Simulation summary

Formula; Symmetry; System; Theory; Remark; Result; experimental value
Rb2KAlO3; C2/m, No. 12; (021) face; DFT-r2SCAN; -; surface energy σ 0.44 J/m^2; -
MnVO4; Imma, No. 74; -; spin-polarised G₀W₀@HSE06 (with PBEsol+U's spin-orbit coupling added); -; "conduction band edge spin splitting (HSE06+G0W0 with SOC) 0.00 eV; HSE06+G0W0 band gap with spin-orbit coupling 3.02 eV; E(lowest empty d) − E_CBM (G₀W₀/HSE06 + SOC) 0.00 eV"; -
chalcopyrite TlCuS2; -; -; DFT-r2SCAN; -; E_rel (α-NaFeO2 type) 145 meV atom⁻¹; -
Mg3SeS2; Cc, No. 9; -; diffusion Monte Carlo on cohesion (with LDA's fixed nodes); -; DMC cohesive energy 3.81 eV atom⁻¹; -
Gd2S3-type Y2O3; -; -; DFT-HSE06; -; calculated E_g 4.27 eV; Y2O3 (cubic, Ia-3): band gap 5.6 eV
CoAsS; Pmn21, No. 31; -; DFT-r2SCAN; -; total magnetic moment per atom 0.00 μ_B/atom; -
ordered CaGe0.5Si0.5N2; I-42m, No. 121; (110) face; DFT-r2SCAN; may be polar; surface energy σ 1.25 J/m^2; -
Th2SbN2; I4/mmm; -; the RPA on the volume (on r²SCAN's orbitals); -; V_RPA 22.48 Å³/atom; volume 22.25 Å³/atom (diffraction)